First-principles data

Task: estimate the r2SCAN meta-GGA result for hexagonal diamond Si (+1.5% biaxial strain in the (10-10) plane).
Answer: calculated smallest direct gap 1.302 eV
Experiment gives unstrained Si (phase not stated) a smallest direct gap of 3.4 eV (4 K).

Task: estimate the HSE06 hybrid DFT result for In2Al4Sb3As3 (P3m1).
Answer: calculated smallest direct gap 0.364 eV

Q: What does r²SCAN+rVV10 give for MgPbS2 (P63mc)?
A: The calculated smallest direct gap is 2.554 eV.

Task: estimate the MS0 result for Li2TeIBr5 (Cm) (+1% uniaxial strain along [100]).
Answer: calculated smallest direct gap 2.348 eV

Task: estimate the r²SCAN+rVV10 result for Ba2LaNbO6 (R-3).
Answer: calculated smallest direct gap 3.711 eV

Q: What does M11-L give for MgCu2SiSeTe3 (Cm)?
A: The calculated smallest direct gap is 1.361 eV.

Task: estimate the HSE06+D3(BJ) result for NbSe2IBr (P-1).
Answer: calculated smallest direct gap 1.724 eV

Task: estimate the HISS result for ordered ZnSe0.25S0.5Te0.25 (I-4) (+2% biaxial strain in the (100) plane, other dimensions held).
Answer: calculated smallest direct gap 2.843 eV

Q: What does HSE06 hybrid DFT give for K2CaMgAs2 (P-4m2)?
A: The calculated smallest direct gap is 1.968 eV.

Q: What does DD-r²SCANH give for Mg5ZnO6 (P-6m2) (+2% biaxial strain in the (11-20) plane, other dimensions held)?
A: The calculated smallest direct gap is 5.882 eV.

Task: estimate the MGGAC result for Pb3ZnTe4 (C2/m) (on the lattice of Pb3CdTe4).
Answer: calculated smallest direct gap 1.213 eV

Q: What does HISS give for CsLaIn2Br6 (R3)?
A: The calculated smallest direct gap is 4.213 eV.

Task: estimate the M06 result for CsZn4P3 (R-3m).
Answer: calculated smallest direct gap 1.925 eV

Task: estimate the optB86b-vdW result for KSeO2F (P21/m) (+0.8% uniaxial strain along [100]).
Answer: calculated smallest direct gap 3.802 eV

Task: estimate the HSE06 hybrid DFT result for InGa5P4As2 (P3m1) (on the lattice of InAl5P4As2).
Answer: calculated smallest direct gap 1.191 eV

Task: estimate the sX-LDA result for LiYS2 (P-3m1).
Answer: calculated smallest direct gap 2.978 eV and hole mass (harmonic mean over directions) 0.514 m_e

Q: What does DD-r²SCANH give for PbGe2Cl6 (C2/m)?
A: The calculated smallest direct gap is 5.245 eV.

Task: estimate the HSE06 hybrid DFT result for ordered SrSe0.25S0.5Te0.25 (Pmmm).
Answer: calculated smallest direct gap 2.867 eV

Q: What does HSE06 hybrid DFT give for w-BN (+1.5% shear strain between [11-20] and [1-100])?
A: The calculated smallest direct gap is 9.941 eV, the energy relative to the unstrained cell is 1.756 meV/atom and the shear stress is 6.431 GPa.
As measured, BN (hexagonal layered, P63/mmc) has a smallest direct gap of 6.36 eV (film, 300 K, photocurrent excitation spectroscopy).

Task: estimate the DD-r²SCANH result for Cu6TaVSe8 (P-4m2).
Answer: calculated smallest direct gap 2.178 eV

Task: estimate the DD-PBE0 result for RbScSe2 (R-3m).
Answer: calculated smallest direct gap 3.088 eV

Task: estimate the HSE06 hybrid DFT result for ordered Cd0.25Hg0.25Zn0.5Se (P-42m).
Answer: calculated smallest direct gap 1.278 eV

Q: What does HSE06+D3(BJ) give for ZnBiI (Cmcm) (-0.8% uniaxial strain along [001])?
A: The calculated smallest direct gap is 0.616 eV.

Task: estimate the HSEsol result for Cu2SiSe3 (Imm2) (remark: doubtful).
Answer: calculated smallest direct gap 0.663 eV